Computed values

## tetragonal Hf6Nb30C36F (P-4m2), ISPIN = 1
r²SCAN results
calculated energy gap: 0.0 eV

## tetragonal K2Y2Bi2S (I4/mmm)
HSE06 results
calculated energy gap: 0.0 eV

## tetragonal CsMg4P3 (P4/mmm)
HSE06 results
calculated energy gap: 2.0 eV

## orthorhombic perovskite YInO3
HSE06 results
calculated energy gap: 4.3 eV
measured: YInO3 (P63cm): band gap = 3.8 eV (powder, diffuse reflectance edge)

## monoclinic Ca2AgTaO6 (P21/m)
HSE06 results
calculated energy gap: 1.7 eV

## ilmenite-type CdGeO3
HSE06 results
calculated energy gap: 3.3 eV

## tetragonal Sc2NiAg (P4/mmm)
r²SCAN results
calculated energy gap: 0.0 eV

## monoclinic NaCuTe2 (P21/c)
HSE06 results
calculated energy gap: 0.7 eV

## rhombohedral LiBiS2 (R-3m)
an optimally tuned hybrid with spin-orbit coupling results
calculated energy gap: 1.3 eV

## monoclinic Ag2CdGeSe3S (Cm)
HSE06+D3 results
calculated energy gap: 1.1 eV

## monoclinic Al31Ge16AsTe16 (P2)
r²SCAN results
calculated energy gap: 0.7 eV

## trigonal SrMg2Sb2 (P-3m1)
HSE06 with spin-orbit coupling results
calculated energy gap: 1.3 eV

## BaZn (Pm-3m)
r²SCAN results
calculated energy gap: 0.0 eV

## monoclinic Sr2CoTeO6 (P21/c)
HSE06 results
calculated energy gap: 3.4 eV

## rhombohedral Mg3MoO6 (R3)
r²SCAN+rVV10 results
calculated energy gap: 2.8 eV

## cubic Ca26MgO27 (Fm-3m)
r²SCAN0 results
calculated energy gap: 6.5 eV

## rhombohedral Zr2Mn3Ni (R-3m)
r²SCAN results
calculated energy gap: 0.0 eV

## alumotantite (AlTaO4)
G0W0 with spin-orbit coupling results
calculated energy gap: 5.5 eV

## perovskite SrTaO2N (I4/mcm)
r²SCAN results
calculated energy gap: 1.2 eV
measured: optical gap = 2.1 eV (perovskite, powder, 298 K, diffuse reflectance onset)

## ScAs5 (P21/m)
HSE06 results
calculated energy gap: 0.4 eV

## tetragonal MgGaAlO4 (P4122)
HSE06 results
calculated energy gap: 5.6 eV

## triclinic Fe8VO4(PO4)7 (P1)
r²SCAN+U results
calculated energy gap: 3.0 eV

## rhombohedral LaGaTe2 (R-3m)
HSE06+D3 results
calculated energy gap: 0.8 eV

## tetragonal Ga4SnSb2Te (I-4)
G0W0 with spin-orbit coupling results
calculated energy gap: 0.4 eV

## tetradymite-type Sb2Te2Se
HSE06+D3 results
calculated energy gap: 0.3 eV
measured: band gap = 0.34 eV (296 K, optical transmission)

## triclinic Lu4Hf3O12 (P-1)
HSE06 results
calculated energy gap: 6.2 eV

## monoclinic TlLu7Y8O16(O2)8 (Cm)
r²SCAN results
calculated energy gap: 2.8 eV

## LiInF4 (Pbcn)
HSE06 results
calculated energy gap: 6.6 eV

## VO2(B) (C2/m)
r²SCAN+U results
calculated energy gap: 0.0 eV
measured: band gap = 0.6 eV (give or take 0.1, in a phase that strain holds, at an unstated temperature, by infrared spectroscopy and ellipsometry, on a twinned crystal)

## NiAs-type IrSn (P63/mmc)
r²SCAN results
calculated energy gap: 0.0 eV

## perovskite ErCrO3
r²SCAN results
remark: 4f levels left out
calculated energy gap: 2.5 eV
measured: optical gap = 3.28 eV (from a Tauc plot for a direct gap, at an unstated temperature, by diffuse reflectance, on a powder)

## monoclinic La7Ga16WO36 (Cm)
r²SCAN results
calculated energy gap: 0.8 eV